Simulation summary

DFT-PBE predicts that ordered Zr₀.₅Ti₀.₅O₂ (I4̄m2) (+1.6% (001) biaxial strain) has an atomic volume of 13 Å^3/atom. DFT-PBE gives LiLaHfTiO₆ (F4̄3m) a computed smallest direct gap of 2.452 eV. r2SCAN+D3(BJ) gives B₂NP (P6̄m2) an electron effective mass of 0.12 m_e. DFT-PBEsol predicts that InGa₆Sb₇ (Imm2) has a computed bandgap of 0.0 eV. optB88-vdW gives LiPO₃ (R3m) an atomic volume of 14 Å^3/atom. Measurements on LiPO3 (P21/c) find a volume of 11.91 Å³/atom (diffraction). MACE-MPA-0 (machine-learned potential) predicts that ordered AlP₀.₂₅As₀.₃₇₅Sb₀.₃₇₅ (P3m1) has an incompressibility of 71 GPa. DFT-r2SCAN gives ZrSi₃O₈ (P4̄m2) (+3% (001) biaxial strain) an electron effective mass of 0.66 m_e. DFT-HSE06 gives cuprite-type Ag₂O a computed smallest direct gap of 1.231 eV. Experimentally, it has a band gap of 1.2 eV. r2SCAN+D3(BJ)-ATM predicts that NaLaZr₂O₆ (Amm2) has an atomic volume of 14 Å^3/atom. DFT-r2SCAN predicts that Pb₂ZnSeTe₂ (P3m1) has a directionally averaged hole effective mass (harmonic mean) of 0.651 m_e. GFN1-xTB (tight binding) gives Bi₅SbSe₄Te₅ (Cm) a lowest optical-branch frequency at the BZ center (negative for an imaginary mode) of 28.07 1/cm. DFT-r2SCAN predicts that ordered Sn₀.₁₂₅Si₀.₈₇₅C (Cm) (under 6 GPa) has a lattice parameter a of 21.09 Å, a b of 3.108 Å, a unit-cell parameter c of 5.392 Å, a volumetric mass density of 3.998 g/cc, an average nearest-neighbor distance of 1.876 Å and a shortest bond length from Sn to its first coordination sphere of 2.045 Å. B3LYP predicts that AgCu₇O₄ (P2/m) has a computed bandgap of 2.3 eV. DFT-r2SCAN gives YAlN₂ (C2/m) a mean Y-site bond distance (CN = 6) of 2.391 Å. DFT-r2SCAN predicts that Ba2ZrPbO6 (P4/mmm) (remark: doubtful: it includes the strain energy of another functional's geometry) has a heat of formation of -2.8 eV/atom. PET-MAD-S 1.6 (machine-learned potential) gives CuAlSSe (R3m) (-0.75% biaxial strain in the (11-20) plane) (remark: without LO-TO splitting) a highest optical phonon frequency at Γ of 525 1/cm. DFT-HSE06 predicts that KLaZrTiO₆ (P2/m) (under 3 GPa) has a computed smallest direct gap of 3.993 eV. LAK gives Mo₆PtAl (Pm3̄) (remark: doubtful: it includes the strain energy of another functional's geometry) a heat of formation of -0.2 eV/atom. DFT-PBE predicts that Mg₆SeTe₅ (P3̄m1) has an atomic volume of 26 Å^3/atom. optB88-vdW gives FeCo₄ (C2/m) (uniaxially strained by +3% along [100]) a mean density of states in a window of roughly ±0.2 eV centred on E_F of 1.050 states/eV per atom, a spin polarisation near the Fermi level of -65.89 % and a largest local spin magnetic moment μ_spin of 2.546 μ_B. DFT-PBE gives cubic SrTiO3 (Pm-3m) an atomic volume of 12 Å^3/atom. Experimentally, it has a volume of 11.85 Å³/atom (diffraction). MACE-MPA-0 (machine-learned potential) predicts that ordered Sn₀.₅Si₀.₅O₂ (P4̄2₁m) has an atomic volume of 10 Å^3/atom. DFT-PBEsol gives NaReO₄ (I4₁/a) (+3.6% (001) biaxial strain) (remark: doubtful) an electron effective mass of 4.12 m_e. rSCAN predicts that GdO₂ (Fm3̄m) (under 4 GPa) has a magnetic moment per atom of 2.0 Bohr magnetons per atom. PBEsol+U gives Sr₂AlNbO₆ (P4/mmm) a computed bandgap of 2.3 eV. DFT-PBE gives a two-dimensional structure of ordered TiSeTe₀.₂₅S₀.₇₅ a heat of formation of -1.2 eV/atom. PBE+D3 gives epsilon-Au₃In (remark: doubtful: it includes the strain energy of another functional's geometry) a heat of formation of -0.1 eV/atom. DFT-HSE06 predicts that CsCl-type KBr (with the lattice vectors of TlBr) has a computed bandgap of 5.0 eV. When unstrained KBr (NaCl structure, Fm-3m) is measured, the band gap is 7.5 eV (approximate value). DFT-r2SCAN gives MgTiCo₆C₂ (P4/mmm) an atomic volume of 10 Å^3/atom. PBE0@PBE gives δ-CsPbI₃ a computed bandgap of 3.8 eV. PBE+D3(BJ) predicts that tetradymite-type Sb₂SeTe₂ (+3% (0001) biaxial strain) (remark: without LO-TO splitting) has a highest optical phonon frequency at Γ of 169 1/cm. In experiments on unstrained Sb2SeTe2 (rhombohedral tetradymite-type, R-3m), the highest zone-centre phonon is 168 cm⁻¹ (300 K, polarised micro-Raman). PET-OMAD-S (machine-learned potential) predicts that ordered Sn₀.₅Si₀.₂₅Ge₀.₂₅Se₂ (P1̄) (under 4 GPa) has an atomic volume of 22 Å^3/atom.